We ran PET-OMat-S+D3(BJ) (machine-learned potential) on AuI (#138) (biaxial ε_∥ = +4.5%, (001) plane) and found that its V/N is 33 Å³/atom. In the lab, unstrained AuI (P42/ncm) shows a volume of 32.48 Å³/atom (diffraction).